At the a Pourbaix diagram (r2SCAN, with tabulated energies of ions and oxides) level, BaMgO₂ in P3₁21 (pH: 7) shows a ΔG_pbx (pH 7, 1.23 V) of 0.85 eV atom⁻¹, a mole fraction of constituent elements other than O and H leached or evolved as gas at 1.23 V, pH 7 of 100 % and a volume of oxygen-bearing solid decomposition products relative to the original volume at 1.23 V and pH 7 of 0.0.

At the a Pourbaix diagram (r2SCAN, with tabulated energies of ions and oxides) level, MgIn2SnAs4 in I-42m (pH: 7) shows a ΔG_pbx (pH 7, 1.23 V) of 4.79 eV atom⁻¹, a mole fraction of constituent elements other than O and H leached or evolved as gas at 1.23 V, pH 7 of 38 % and a volume of oxygen-bearing solid decomposition products relative to the original volume at 1.23 V and pH 7 of 1.3.

According to a Pourbaix diagram (r2SCAN, with tabulated energies of ions and oxides), wolframite-type scandium tantalate (pH: 7) has a ΔG_pbx (pH 7, 1.23 V) of 0.00 eV atom⁻¹, a mole fraction of constituent elements other than O and H leached or evolved as gas at 1.23 V, pH 7 of 0.00 % and a volume of oxygen-bearing solid decomposition products relative to the original volume at 1.23 V and pH 7 of 0.0.

At the a Pourbaix diagram (r2SCAN+rVV10, with tabulated energies of ions and oxides) level, Cr2Ta2O11 in R-3m (pH: 7) shows a ΔG_pbx (pH 7, 1.23 V) of 0.11 eV atom⁻¹, a mole fraction of constituent elements other than O and H leached or evolved as gas at 1.23 V, pH 7 of 50 % and a volume of oxygen-bearing solid decomposition products relative to the original volume at 1.23 V and pH 7 of 0.4.